## CsCl-type CoFe, (001) plane strained biaxially by +2%
MEAM (force field) results
remark: without LO-TO splitting
highest zone-center phonon: 281 cm-1

## rhombohedral InAlO₃ (indium aluminum oxide) in R3̄c
PBE results
remark: without LO-TO splitting
highest zone-center phonon: 680 cm-1

## Sn in Cmcm
GFN1-xTB (tight binding) results
remark: without LO-TO splitting
highest zone-center phonon: 240 cm-1
experimental value: Sn (β-Sn, I41/amd): highest zone-centre phonon = 132.5 cm⁻¹ (Γ5 mode, neutron scattering)

## trigonal Ge₂SeSnTe₂ in P3m1
PET-OMAD-S (machine-learned potential) results
remark: without LO-TO splitting
highest zone-center phonon: 176 cm-1

## orthorhombic Al₂SSe in Pmn2₁
PBE results
remark: without LO-TO splitting
highest zone-center phonon: 458 cm-1

## hcp Ag in P63/mmc, -0.5% uniaxial strain along [0001]
EAM (force field) results
remark: without LO-TO splitting
highest zone-center phonon: 169 cm-1

## cotunnite-type lead difluoride, (010) plane strained biaxially by -0.5%
PBEsol results
remark: without LO-TO splitting
highest zone-center phonon: 350 cm-1
experimental value: unstrained PbF2 (Fm-3m): highest zone-centre phonon = 257 cm⁻¹ (300 K, Raman scattering)

## rhombohedral Mg₃Zn₂O₅ (magnesium zinc oxide) in R3̄m
SevenNet-l3i5+D3(BJ) (machine-learned potential) results
remark: without LO-TO splitting
highest zone-center phonon: 625 cm-1